DFT results

When CaGeS2O8 (R-3m) is calculated with EV93, the directional harmonic mean hole mass ⟨1/m_h*⟩⁻¹ is 1.419 m₀.
When HfZr2NbS8 (I4/mmm) is calculated with AM05 (remark: doubtful: it includes the strain energy of another functional's geometry), the E_f is -1.13 eV atom⁻¹.
We ran PBEsol on SnIrF6 (R-3) (in the PbIrF6 lattice) and found that its magnetization M is 0.10 μB per atom.
We ran r²SCAN+rVV10 on HfZr3S6Se2 (P3m1) and found that its D_calc is 4.693 g cm⁻³, its mean distance to the closest neighbouring atom is 2.591 angstrom, its lattice parameter a is 3.692 angstrom, its lattice constant c is 24.06 angstrom and its average nearest-neighbor distance at the 6-coordinate Zr site is 2.604 angstrom.
When EuZnIn (Imm2) (+1.6% equibiaxial strain in (001)) is calculated with PBEsol, the longest In–neighbour distance in the first coordination sphere is 3.443 angstrom and the ε_zz (z normal to the (001) plane) is -1.335 %.
When pyrite-type GeN2 (Pa-3) (+0.5% biaxial strain in the (001) plane) is calculated with QSGW, the computed E_gap is 4.56 eV.
When DyPdCu3Au (R3m) is calculated with GAM, the magnetization M is 0.76 μB per atom.
We ran PBEsol on TiSiC2 (P63mc) ([0001]–[11-20] shear strain: +1.2%) (remark: doubtful) and found that its average electronic part of the relative permittivity is 15.13 and its polarization-averaged long-wavelength refractive index is 3.890.
We ran PBEsol on Mn2Fe2Ge2N (C2/m) and found that its density of states within about 0.2 eV of the Fermi energy is 0.899 states/eV per atom, its spin polarization near the Fermi level is -21.41 % and its maximum atom-resolved spin moment is 1.323 μB.
We ran HSE06+D3(BJ) on In3GaS4 (Cm) (-2% biaxial strain in the (100) plane) and found that its computed direct gap E_g,dir is 2.169 eV.
We ran HSE06 on Cu2Sc2Se2TeS (P1) and found that its computed direct gap E_g,dir is 1.325 eV.
When CsEuTe2 (P63/mmc) (+2.4% uniaxial strain along [0001]) is calculated with PBEsol, the magnetization M is 1.53 μB per atom.
When Sr4PdAu3 (Pmm2) (under uniaxial strain of -0.75% in the [001] direction) is calculated with MACE-MPA-0 (machine-learned potential), the atomic volume is 29.7 Å³ per atom.
We ran rVV10 on V3Mn4Ga (Pmmm) (remark: doubtful) and found that its bulk elastic modulus is 205 GPa.
We ran r2SCAN on Nb5Ag2 (I4/mmm) and found that its atomic volume is 17.8 Å³ per atom.
When Tl4Se5Te (I4/m) (at a pressure of 1.5 GPa) is calculated with HSE06, the density of states within about 0.2 eV of the Fermi energy is 0.397 states/eV per atom.
We ran TM on L12 FePd3 (Pm-3m) and found that its E_f is -0.09 eV atom⁻¹. Experimentally, it has a formation enthalpy of -63.99 kJ/mol (high-temperature direct synthesis calorimetry).
We ran r2SCAN on Mg3ZnSTeSe2 (Amm2) and found that its atomic volume is 26.1 Å³ per atom.
We ran PET-OMAD-S+D3(BJ) (machine-learned potential) on Cs2TlRhCl6 (Fm-3m) (remark: without LO-TO splitting) and found that its top zone-centre optical mode is 316 1/cm.
When CsCuF6 (R-3) is calculated with HSE06 (remark: doubtful), the CBM effective mass is 3.52 m₀.
We ran PBEsol on Sr4CaS5 (I4/mmm) and found that its E_f is -2.18 eV atom⁻¹.
When Na4SrCS (P-6m2) is calculated with r2SCAN, the E_f is -0.02 eV atom⁻¹.
When GeSb4S7 (P-3m1) (under biaxial strain of +1.5% in the (0001) plane, other dimensions fixed) is calculated with rev-vdW-DF2 (remark: doubtful), the directional harmonic mean hole mass ⟨1/m_h*⟩⁻¹ is 0.375 m₀.
When Ag2MnCl4 (I-4) is calculated with HSE06, the E_f is -1.01 eV atom⁻¹.
We ran PET-OMat-S (machine-learned potential) on famatinite-type In3GaAs4 and found that its atomic volume is 28.1 Å³ per atom.
We ran MACE-MPA-0 (machine-learned potential) on CuIn4ScO8 (F-43m) (remark: without LO-TO splitting) and found that its top zone-centre optical mode is 571 1/cm.
When Pb2RuTaO6 (P4/mmm) (at a pressure of 10 GPa) is calculated with TM, the computed E_gap is 0.00 eV.
We ran rVV10 on SbBSe (R-3m) (+4.5% equibiaxial strain in (0001)) and found that its atomic volume is 21.2 Å³ per atom.
When BaLa2PbO6 (R-3) is calculated with HSE06, the D_calc is 6.702 g cm⁻³, the mean distance to the closest neighbouring atom is 2.269 angstrom, the lattice parameter a is 6.339 angstrom, the lattice constant c is 15.34 angstrom and the average nearest-neighbor distance at the 6-coordinate Ba site is 2.654 angstrom.
When Y2Fe17 (R-3m) is calculated with PBEsol, the E_f is 0.00 eV atom⁻¹.
When ZrTeF2 (Pmmn) (in the ThTeF2 lattice) is calculated with r2SCAN, the computed E_gap is 0.35 eV.
We ran r2SCAN on CuCNS (P63mc) and found that its atomic volume is 16.9 Å³ per atom. In the lab, CuCNS (Pbca) shows a volume of 16.53 Å³/atom (diffraction).